Simulation summary

4H-BaRuO3 (P63/mmc), +3% biaxial strain in the (0001) plane | GGA-PBEsol | cell parameter a: 5.845 Å | unit cell dimension c: 9.272 Å | ρ: 6.934 g/cc | ⟨dNN⟩: 2.175 Å | minimum distance from O to its nearest neighbors: 1.993 Å | longest center-to-vertex distance in the O coordination polyhedron: 1.996 Å; vs experimental value: unstrained BaRuO3 (4H, P63/mmc): a = 5.73, c = 9.5 Å (ceramic)
CrCl3, sheet, +1.5% biaxial strain in its plane | HSE | total magnetic moment per atom: 0.75 μB per atom
Mg2RbAsS (#119) | GGA-PBE (remark: doubtful) | directionally averaged hole effective mass (harmonic mean): 1.417 m_0
C (carbon), 2D form, +2% equibiaxial in-plane strain | LDA (VWN) | theoretical bandgap energy: 0.00 eV
Se (Pmc21), at 4.5 GPa | PW91 (remark: doubtful: it includes the strain energy of another functional's geometry) | H − H(C2/m): 3.48 meV atom⁻¹
europium zinc germanide EuZn2Ge2 (#139), in the EuNi2Ge2 lattice | GGA-PBE | total magnetic moment per atom: 1.39 μB per atom; vs experimental value: unstrained EuZn2Ge2 (I4/mmm): saturation moment per atom 1.32 μB (powder, in a saturating field, 2 K, magnetization at 5.5 T)
titanium tin sulfide TiSn3S8 (#166) | PW91 | directionally averaged hole effective mass (harmonic mean): 0.880 m_0 | GH: 23.12 GPa | Young's modulus (Voigt–Reuss–Hill average): 57.55 GPa | elastic tensor component C11: 67.15 GPa | elastic tensor component C12: 20.31 GPa
Sn2GeSiO8 (#5) | MACE-MPA-0+D3(BJ) (machine-learned potential) | softest optical mode frequency at q = 0 (negative if unstable): 66.89 cm⁻¹
simple cubic antimony, under 2 GPa pressure | GGA-PBE | mean atomic volume: 28.9 Å³/atom; vs experimental value: Sb (Pm-3m) at ambient pressure: volume 31.55 Å³/atom (diffraction)
ordered Si0.75Sn0.25 (#115), ε_biax = -0.8% in the (001) plane | DFT-LDA | mean atomic volume: 22.6 Å³/atom
InBNP (#156) | GGA-PBEsol | mean atomic volume: 13.7 Å³/atom
Sc2O3 (scandium oxide) (#167), uniaxial strain ∥ [0001]: +2%, transverse dimensions constant | rigid-ion Morse (force field) | E_strained − E_unstrained: 4.407 meV atom⁻¹ | σ_uniaxial (tensile > 0): 5.944 GPa
SnTiS4 (P3m1), on the lattice of SnGeS4 | r2SCAN+D3(BJ) | effective mass of electrons: 0.88 m_0
ordered AlAs0.5Sb0.5 (#160), ε_biax = +0.8% in the (10-10) plane | GGA-PBE | softest optical mode frequency at q = 0 (negative if unstable): 60.55 cm⁻¹
ordered Ga0.5Al0.5P (#115), -2.4% (100) biaxial strain, out-of-plane dimension fixed | GGA-PBEsol | ⟨dNN⟩: 2.318 Å | minimum distance from Ga to its nearest neighbors: 2.317 Å | longest center-to-vertex distance in the Ga coordination polyhedron: 2.330 Å
CdZnO2 (Cm), -3% biaxial strain in the (001) plane | r²SCAN | cell parameter a: 12.12 Å | cell length b: 3.299 Å | unit cell dimension c: 8.451 Å | ρ: 6.367 g/cc | ⟨dNN⟩: 2.015 Å | minimum distance from O to its nearest neighbors: 1.950 Å